First-principles data

Calculations on the 4H-carborundum(10-10) surface (space group P6₃mc) (hydrogen-terminated film, 10.7 Å thick) with GLLB-SC yield a calculated band gap of 4.14 eV. When bulk SiC (4H, P63mc) is measured, the band gap is 3.2 eV (300 K).
With HSEsol, we obtain for SnGeSi₂O₈ (space group P1) a calculated band gap of 4.69 eV.
With r2SCAN meta-GGA, we obtain for the gamma-aluminium hydride(1 0 0) surface (film 8.1 angstroms in thickness) a calculated band gap of 3.12 eV. In the lab, bulk AlH3 (R-3c) shows an optical gap of 3.72 eV (powder, UV-vis diffuse reflectance absorption edge).
Calculations on the niobium monophosphide(1 0 0) surface (space group I4₁md) (film 5.0 angstroms in thickness) with HSE06 hybrid DFT yield a calculated band gap of 0.00 eV. When bulk NbP (I41md) is measured, the band gap is 0 eV (a metal, no gap).
With PBE+D3, we obtain for indium(II) telluride (space group P6₃/mmc) a calculated band gap of 0.30 eV. Measurements on InTe (P63/mmc) find a band gap of 2.1 eV (film, 1 layer, scanning tunnelling spectroscopy).
With HSE06 hybrid DFT, we obtain for bismuth oxyselenide (space group Fmmm) a calculated band gap of 1.21 eV.
With HSE06+D3(BJ), we obtain for w-indium(III) nitride a calculated band gap of 0.71 eV. As measured, it has a band gap of 0.7 eV (300 K, direct).
With GGA-PBEsol, we obtain for tungsten dinitride (space group P-6m2) a calculated band gap of 1.12 eV.
Calculations on silicon dioxide (space group P6₂22) with GGA-PBE yield a calculated band gap of 5.65 eV. Measurements on SiO2 (quartz, P3121) find a band gap of 9.0 eV (approximate).
With DFT-LDA, we obtain for InAlN2 (space group I-42d) a calculated band gap of 1.41 eV. When Al0.5In0.5N (alloy, wurtzite, P63mc) is measured, the optical gap is 2.56 eV (film, sputtered on sapphire, degenerate n-type 10^20-10^21 cm-3, Burstein-Moss shifted).
With GGA-PBE, we obtain for normal spinel dizinc stannate (space group Fd-3m) a calculated band gap of 0.43 eV.
With mBJ, we obtain for Sc₃GaBAl₃N₈ (space group Pm) a calculated band gap of 3.30 eV.
With HSE06 hybrid DFT, we obtain for GeSiN2O (space group Cm) a calculated band gap of 5.22 eV.
Calculations on the Al₃NiRu(1 0 0) surface (space group I4mm) (film 7.6 angstroms in thickness) with GGA-PBE yield a calculated band gap of 0.00 eV.
Calculations on a sheet of Sn4SeS7 (space group P3m1) (1 layer) with optB86b-vdW yield a calculated band gap of 1.31 eV.
Calculations on ZrHfTi₂Cr₂N₆ (space group C2) with r2SCAN meta-GGA yield a calculated band gap of 0.00 eV.